First-principles data

Mn1 S2 Zn1 (space group Cm) (+1.5% biaxial strain in the (010) plane) was studied in PET-OMat-S (machine-learned potential), where its elastic strain energy equals 3.126 meV/atom and its half-trace of the in-plane stress tensor (compression negative) equals 1.590 GPa.

Within vdW-DF, Mo1 Se8 W3 (space group Pmm2) (-1.5% biaxial strain in the (010) plane) is found to have a hole conductivity effective mass (directional harmonic mean) of 0.935 m₀.

Within DFT (r2SCAN), Na2YAgBr6 (space group Fm-3m) is found to have a crystallographic density D_x of 3.501 g/cm^3, an average distance from each atom to its closest neighbor of 2.998 Å, an a-axis lattice constant of 11.11 Å and an average nearest-neighbor distance at the 12-coordinate Na site of 3.927 Å.

Within PET-OMat-S (machine-learned potential), Ge1 Si3 Ti3 Zr1 (space group Pm) (-3% biaxial strain in the (001) plane) is found to have an elastic strain energy of 22.99 meV/atom and a half-trace of the in-plane stress tensor (compression negative) of -7.785 GPa.

Within DFT (PBE), SiO2 (space group P6222) is found to have a m_e* of 0.51 m₀. Measurements on SiO2 (amorphous) find an electron mass of 0.5 m_e (film, tunnelling effective mass, thermally grown thin oxide, Fowler-Nordheim tunnelling).

β-magnesium chloride (+1.5% biaxial strain in the (0001) plane, other dimensions held) was studied in DFT (PBEsol), where its m_e* equals 0.37 m₀.

Within MACE-MPA-0 (machine-learned potential), Co1 Cu1 Ni2 (space group P2/m) (-0.8% uniaxial strain along [010]) is found to have a mean atomic volume of 11.1 Å³ per atom.

Within hybrid DFT (HSE06), tetragonal lead titanate (+2% biaxial strain in the (110) plane, other dimensions held) is found to have a calculated band gap of 2.98 eV.

Within MACE-MPA-0 (machine-learned potential), C5 Mo2 Ta1 W2 (space group P3m1) (+3% shear strain between [1-100] and [0001]) is found to have an elastic strain energy of 3.721 meV/atom and a shear stress of 3.782 GPa.

Within DFT (PBEsol), Li2MnFeO4 (space group P2) is found to have a magnetic moment per atom of 0.00 μB/atom.

Within vdW-DF-C09, Au1 Sn4 (space group Ccce) is found to have a mean atomic volume of 25.6 Å³ per atom. As measured, Au1 Sn4 (Aea2) has a volume of 24.84 Å³/atom (diffraction).

Within DFT (PBEsol), Zr2N2O (space group I4/mmm) is found to have an E_f of -2.22 eV/atom.

Within DFT (PBE), layered perovskite Sr2RuO4 (space group I4/mmm) is found to have a density of states N(E) averaged over approximately E_F ± 0.2 eV of 0.486 states/eV per atom, a spin polarization near E_F of 10.84 % and a largest on-site spin moment of 0.256 μB.

Within SevenNet-0 (machine-learned potential), Cu1 Nd2 S4 (space group I4/mmm) is found to have a mean atomic volume of 21.3 Å³ per atom.

A 2D slab of S1 Se3 W2 was studied in DFT (PBEsol), where its average distance from each atom to its closest neighbor equals 2.461 Å, its thickness d from the bottommost to the topmost atom equals 3.400 Å, its a-axis lattice constant equals 3.240 Å, its unit cell dimension b equals 5.607 Å and its average nearest-neighbor distance at the 6-coordinate W site equals 2.494 Å.

AuCuSn2 (space group Imm2) (+3% biaxial strain in the (100) plane) was studied in DFT (r2SCAN), where its density of states N(E) averaged over approximately E_F ± 0.2 eV equals 0.343 states/eV per atom.

Hf1 O9 Sr3 Ti2 (space group P4/mmm) was studied in DFT (PBEsol), where its hole conductivity effective mass (directional harmonic mean) equals 1.385 m₀.

Within rev-vdW-DF2, Sn1 Te3 Tl2 (space group C2/m) (-2.4% biaxial strain in the (001) plane) is found to have a maximum distance from Te to its first-shell neighbors of 2.828 Å and an out-of-plane strain ε_⊥ for the (001) orientation of 1.912 %.

Ge1 Pd3 (space group Pm-3m) was studied in WC (remark: doubtful), where its density of states N(E) averaged over approximately E_F ± 0.2 eV equals 0.278 states/eV per atom.

Cd2 I3 P3 Si2 (space group Cm) (at 4 GPa) was studied in PBE+D2, where its density of states N(E) averaged over approximately E_F ± 0.2 eV equals 0.348 states/eV per atom.

Within vdW-DF-C09, Pt2 Rh1 Te6 (space group C2/m) is found to have a density of states N(E) averaged over approximately E_F ± 0.2 eV of 0.256 states/eV per atom.

DyY (space group R-3m) was studied in LDA (VWN), where its density of states N(E) averaged over approximately E_F ± 0.2 eV equals 6.265 states/eV per atom, its mean Fermi velocity ⟨v_F⟩ equals 0.746 10⁵ m/s, its spin polarization near E_F equals -78.47 % and its largest on-site spin moment equals 4.715 μB.

Within revPBE, HfAu2 (space group I4/mmm) is found to have a mean atomic volume of 19.0 Å³ per atom.

SrZnTe2 (space group P3m1) (at 0.5 GPa) was studied in DFT (LDA), where its hole conductivity effective mass (directional harmonic mean) equals 0.622 m₀.

PdF2-type magnesium fluoride was studied in HSE06@PBE, where its calculated direct band gap equals 8.996 eV. Experiment gives MgF2 (P42/mnm) a band gap of 12.4 eV (reflectance).

orthorhombic NaTaO3 (space group Pnma) (+2% uniaxial strain along [001]) was studied in DFT (PBE), where its maximum distance from Ta to its first-shell neighbors equals 2.007 Å and its mean strain normal to the load axis equals -0.318 %.

O6 Pb1 Sn1 Sr1 Ti1 (space group Pmmm) (at 2.5 GPa) was studied in DFT (r2SCAN), where its mean atomic volume equals 12.6 Å³ per atom.

Within DFT (PBE), nickel fluoride (space group P42/mnm) (on the lattice of MnF2) is found to have a magnetic moment per atom of 0.00 μB/atom.

Within DFT (PBE), Al7 In1 N4 P4 (space group Cm) (+1% biaxial strain in the (010) plane) (remark: doubtful: the gap is so narrow that the bands may be inverted) is found to have a m_e* of 0.21 m₀.

Within DFT (PBE), B1 Ga1 Sb1 Ti6 (space group P-6) is found to have a density of states N(E) averaged over approximately E_F ± 0.2 eV of 0.683 states/eV per atom.

Mn1 P1 Sb1 Ta1 (space group P3m1) (at 2 GPa) was studied in DFT (PBEsol), where its density of states N(E) averaged over approximately E_F ± 0.2 eV equals 0.421 states/eV per atom, its mean Fermi velocity ⟨v_F⟩ equals 2.989 10⁵ m/s, its spin polarization near E_F equals -27.13 % and its largest on-site spin moment equals 1.976 μB.

Within DFT (PBE), Cr2PtBC (space group Cmcm) is found to have a largest on-site spin moment of 0.290 μB.